Simulation summary

According to SevenNet-l3i5 (machine-learned potential), Co2Ni2GeSi3 (Pm) has a shear modulus (Hill average) of 41.38 GPa and a Young's modulus (Hill average) of 114.8 GPa.
According to non-SCC DFTB (tight binding), SiO2 (silicon(IV) oxide) (P1) (under biaxial strain of +2% in the (001) plane) has a volume of 16.5 Å³ per atom. Measurements on unstrained SiO2 (P1) find a volume of 14.74 Å³/atom (diffraction).
At the r²SCAN level, NbVO5 (Cm) (shear strain of +2.25% between the [010] and [100] directions) (remark: doubtful) shows a hole mass (harmonic mean over directions) of 2.028 m_e.
According to MACE-MPA-0 (machine-learned potential), RuCoCdAl (P4mm) has a shear modulus (Hill average) of 55.21 GPa, a Young's modulus (Hill average) of 144.0 GPa, an elastic constant C11 of 159.0 GPa, an elastic constant C12 of 83.22 GPa, an elastic constant C13 of 115.3 GPa and an elastic constant C33 of 177.8 GPa.
At the PBE level, Sc2CoZn4Pb4 (Pmm2) shows a density of 8.870 g/cm³, a mean distance to the nearest neighbour of 2.829 Å, a lattice constant a of 4.350 Å, a lattice constant b of 4.447 Å, a lattice constant c of 11.99 Å and a mean distance from the Sc site to its first shell of neighbours of 3.182 Å.
At the PBEsol level, cubic strontium difluoride (under biaxial strain of +1% in the (110) plane) shows a static dielectric constant of 7.3. When unstrained SrF2 (fluorite, Fm-3m) is measured, the static permittivity is 6.4647 (298 K).
According to PET-OMat-S (machine-learned potential), HInO2 (Pmn21) (+3% axial strain in the [001] direction) has an energy relative to the unstrained cell of 4.232 meV/atom and a uniaxial stress, positive in tension of 4.323 GPa.
According to EAM (force field), Ag (I4/mmm) (remark: doubtful: the cell is unstable against strain in DFT) has an elastic constant C11 of 97.82 GPa, an elastic constant C12 of 114.7 GPa, an elastic constant C13 of 91.71 GPa, an elastic constant C33 of 105.7 GPa and an elastic constant C44 of 43.21 GPa.
At the PBE+D3(BJ) level, WMoS4 (P-6m2) (-1% axial strain in the [11-20] direction) shows a hole mass (harmonic mean over directions) of 0.697 m_e, an energy relative to the unstrained cell of 1.361 meV/atom and a uniaxial stress, positive in tension of -2.395 GPa.
According to PBE+D3(BJ), a sheet of InGaSe2 (remark: doubtful) has an ionization energy of 6.05 eV.
At the PBE level, monoclinic LiYO2 (P21/c) (under biaxial strain of +1.2% in the (001) plane) shows a computed smallest direct gap of 4.139 eV.
At the PBEsol level, NiAuIn2 (P2/m) (under biaxial strain of +0.75% in the (100) plane) shows a longest distance from In to its first shell of neighbours of 2.956 Å and a strain normal to the (100) plane of -0.851 %.
At the SevenNet-l3i5 (machine-learned potential) level, Ta2Nb3C5 (C2/m) shows a bulk modulus of 308 GPa.
At the revPBE level, NiCuAl2 (P4/mmm) (under biaxial strain of -0.5% in the (100) plane) shows a computed band gap of 0.00 eV.
According to PBEsol, ScCu2InO4 (P-3m1) (+2% axial strain in the [1-100] direction) (remark: doubtful) has a hole mass (harmonic mean over directions) of 1.445 m_e.
At the mBJ level, LiBiO3 (lithium bismuthate) (R-3) shows an electron effective mass of 0.57 electron masses.
At the r²SCAN level, CoTi (P-3m1) shows a magnetic moment of 0.79 μB per atom.
At the PBEsol level, Hf3GeO8 (P-4m2) (lattice parameters set to Hf3ZrO8 values) (remark: without LO-TO splitting) shows a highest zone-center phonon of 687 cm⁻¹.
According to PBEsol, Fe5Co2Ni3 (P4/mmm) (shear strain of +1.12% between the [001] and [110] directions) has a density of states within about 0.2 eV of the Fermi level of 0.935 states/eV per atom, a spin polarisation near the Fermi level of -29.40 %, a largest spin moment on one atom of 2.547 μB, an energy relative to the unstrained cell of 0.560 meV/atom and a shear stress of 1.475 GPa.
According to PBEsol, ZrWC (P3m1) has a lowest optical phonon at the zone centre (negative if imaginary) of 132.6 cm⁻¹.
At the PBEsol level, CuZr (Cm) (under biaxial strain of +1.5% in the (010) plane) shows a density of states within about 0.2 eV of the Fermi level of 0.997 states/eV per atom, an energy relative to the unstrained cell of 4.192 meV/atom and a mean in-plane stress, positive in tension of 2.517 GPa.
According to PBEsol, TmAg2In (Fm-3m) has a volume of 20.5 Å³ per atom. In experiments on it, the volume is 20.24 Å³/atom (diffraction).
At the PBE level, Sb2PAsS6 (Cm) (remark: doubtful: it includes the strain energy of another functional's geometry) shows a formation energy of -0.15 eV per atom.
According to r2SCAN+rVV10, LiSn2Si4 (Amm2) (remark: doubtful) has a density of states within about 0.2 eV of the Fermi level of 0.386 states/eV per atom.
At the PBE level, Sr2HfPbO6 (Fm-3m) (remark: doubtful: it includes the strain energy of another functional's geometry) shows a formation energy of -2.47 eV per atom.
According to vdW-DF, TaSi5Ge6 (P-4m2) (at 6 GPa) has a density of states within about 0.4 eV of the Fermi level of 0.301 states/eV per atom.
According to LDA, wurtzite BAs (P63mc) has a computed band gap of 1.05 eV. As measured, BAs (zincblende, F-43m) has a band gap of 1.82 eV.
At the GFN1-xTB (tight binding) level, W2MoReS8 (P-6m2) (under biaxial strain of +2% in the (0001) plane) shows a density of states within about 0.4 eV of the Fermi level of 0.218 states/eV per atom.
According to revPBE+D3(BJ), 4H-zinc monosulfide (biaxially strained by -4.5% in the (0001) plane, cell otherwise fixed) (remark: doubtful) has a mean in-plane stress, positive in tension of -10.09 GPa.
According to PBEsol, Pt10HgPbSi2 (Pmmm) (under biaxial strain of -0.5% in the (100) plane) has a longest distance from Pt to its first shell of neighbours of 2.923 Å and a strain normal to the (100) plane of 0.641 %.
According to optB88-vdW, Au4TiS4 (I-42m) (remark: doubtful: it includes the strain energy of another functional's geometry) has a formation energy of -0.31 eV per atom.
According to PET-MAD-S 1.6+D3(BJ) (machine-learned potential), Li2TiWF12 (R-3m) (remark: without LO-TO splitting) has a highest zone-center phonon of 767 cm⁻¹.